crystal	space group	system	theory	remark	result	observed
AlGaAs2	P-4m2	+1.6% biaxial strain in the (001) plane	GFN1-xTB (tight binding)	-	V/N 23.1 Å³/atom	-
Sr2HfRuO6	P4/mbm, no. 127	ε_biax = +2% in the (001) plane	PET-MAD-S 1.6 (machine-learned potential)	-	strain energy 10.39 meV per atom; average of the two in-plane principal stresses (tension taken as positive) 6.289 GPa	-
TaMoSe4	-	2D sheet, uniaxially strained in-plane by +3%, normal to a shortest lattice vector	r2SCAN	without LO-TO splitting	highest phonon wavenumber at q = 0 (without LO–TO splitting) 301 cm^-1	-
TaPtSe4	C2/c, no. 15	-	LAK	-	computed band gap 0.00 eV	-
Al2PSb	P4/mmm	-	r²SCAN+D3(BJ)	-	V/N 19.6 Å³/atom	-
Pb5SeTe4	R-3m, no. 166	-	LAK	doubtful	average electron effective mass 0.18 m_e	-
Al5P2As3	Imm2, no. 44	-	PET-MAD-S 1.6+D3(BJ) (machine-learned potential)	-	Debye temperature ΘD from the average sound velocity 433.9 K	-
Pb3ZrSn2O9	Pmm2	-	r2SCAN	-	heat of formation -1.95 eV per atom	-
TiMoN2	P-6, no. 174	ε_biax = +3% in the (0001) plane	PBEsol	-	electronic density of states near the Fermi level (within about 0.4 eV) 0.195 states/eV per atom; strain energy 36.01 meV per atom; average of the two in-plane principal stresses (tension taken as positive) 18.23 GPa	-
Ge3Sn	P-6m2, no. 187	-	MACE-MPA-0 (machine-learned potential)	-	heat of formation 0.04 eV per atom	-
Tl3SbS3	R3m	+0.75% uniaxial strain along [11-20]	r2SCAN	-	ε(0) 20.6	-
PdNi3Si8	Cmmm, no. 65	-	PBEsol	-	V/N 13.8 Å³/atom	-
cobalt monophosphide	P-6m2, no. 187	-	LAK	doubtful: it includes the strain energy of another functional's geometry	E − E(Pnma) 264.5 meV per atom	-
rock-salt rubidium chloride	Fm-3m, no. 225	external pressure of 1 GPa	r2SCAN	-	cell parameter a 6.498 Å; D_calc 2.927 g cm⁻³; avg. NN distance rNN 3.249 Å; shortest center-to-vertex distance in the Cl coordination polyhedron 3.249 Å; maximum distance from Cl to its first-shell neighbors 3.249 Å; relative volume variation -5.039 %	RbCl (Fm-3m) at ambient pressure: a = 6.55 Å; RbCl (cubic, Fm-3m) at ambient pressure: density 2.76 g/cm³ (298 K)
Ba2SrZr3O9	Cmmm, no. 65	-	PBE	without LO-TO splitting	highest phonon wavenumber at q = 0 (without LO–TO splitting) 750 cm^-1	-
half-Heusler NiTiSb	-	cell parameters taken from NiMnSb	PBEsol	-	lowest Γ-point phonon frequency excluding acoustic modes (imaginary reported as negative) 225.4 cm^-1	-
Cu3Au-type MnNi3	-	+1% axial strain in the [111] direction	PBE	-	V/N 11.4 Å³/atom	unstrained MnNi3 (Pm-3m): volume 11.60 Å³/atom (diffraction)
AgMgHBr2	Pmmm, no. 47	-	LDA	-	lowest Γ-point phonon frequency excluding acoustic modes (imaginary reported as negative) 31.40 cm^-1	-
ErAgSn	F-43m	-	PBEsol	-	heat of formation -0.54 eV per atom	-
Pb2Cd2S3Se	P3m1, no. 156	-	PBEsol	-	cell parameter a 4.251 Å; c 15.35 Å; D_calc 5.630 g cm⁻³; avg. NN distance rNN 2.646 Å	-
Fe2PtNi2	Cm	+1.5% biaxial strain in the (001) plane	PBEsol	-	maximum distance from Ni to its first-shell neighbors 2.659 Å; lattice strain Δd/d0 of the (001) planes -1.813 %	-
aluminium	-	-	r²SCAN+rVV10	-	transverse sound velocity vt of the polycrystalline aggregate 4.009 km s⁻¹; Debye temperature ΘD from the average sound velocity 530.6 K	transverse speed of sound 3.13 km/s (polycrystal, commercial purity foil, ultrasonic velocity), Debye temperature 428 K (fcc)
InB7N4P4	Pmm2, no. 25	-	PBE+D3(BJ)	-	heat of formation -0.28 eV per atom	-
GeSb2Se4	R-3m, no. 166	-	rev-vdW-DF2	doubtful	electronic density of states near the Fermi level (within about 0.2 eV) 0.289 states/eV per atom	-
Sn2SeS3	-	2D sheet, biaxial in-plane strain ε = +1.5%	r2SCAN	-	EA 5.39 eV	-
L10 VIr	P4/mmm, no. 123	ε_biax = +1.5% in the (001) plane	WC	-	electronic density of states near the Fermi level (within about 0.2 eV) 1.095 states/eV per atom; avg. Fermi velocity vF 4.255 10⁵ m/s	-
ideal beta-cristobalite germanium(IV) oxide	-	-	MACE-MPA-0 (machine-learned potential)	-	V/N 21.4 Å³/atom	GeO2 (P42/mnm): volume 9.21 Å³/atom (diffraction)
ZrFeH2	Cmmm, no. 65	cell parameters taken from TiFeH2	PBEsol	-	electronic density of states near the Fermi level (within about 0.4 eV) 0.533 states/eV per atom; highest spin magnetic moment among all atomic sites 0.696 Bohr magnetons	-
LiV3Fe2O8	R3m, no. 160	-	PBE+U	-	V/N 11.0 Å³/atom	-
SrZn2P2	P-3m1	+3% shear strain between [11-20] and [0001]	PBEsol	doubtful	average electron effective mass 0.32 m_e	-
LiScMn2O4	Pmmm, no. 47	-	PBEsol	-	electronic density of states near the Fermi level (within about 0.4 eV) 0.290 states/eV per atom; highest spin magnetic moment among all atomic sites 2.503 Bohr magnetons	-
Sn2GeSiO8	Pmmm, no. 47	-	rigid-ion Morse (force field)	-	V/N 10.4 Å³/atom	-